{"compound": "tetragonal InZnIO6", "space_group": "P42nm, tetragonal", "system": "(1 1 0) surface", "method": "HSE06, with the vacuum from r²SCAN+rVV10", "ionisation energy by HSE06 [eV]": 9.44, "electron affinity by HSE06 at the most stable face [eV]": 6.75}
{"compound": "α-GeS", "system": "(1 0 0) surface, against: water", "method": "HSE06, with the vacuum from r²SCAN+rVV10", "ionisation energy by HSE06 [eV]": 5.11, "electron affinity by HSE06 [eV]": 3.40, "experimental value": "GeS (Pnma): electron affinity = 4.11 eV (photoemission ionisation energy minus band gap); GeS (orthorhombic (GeS-type, Pnma)): ionisation energy = 5.7 eV (photoemission)"}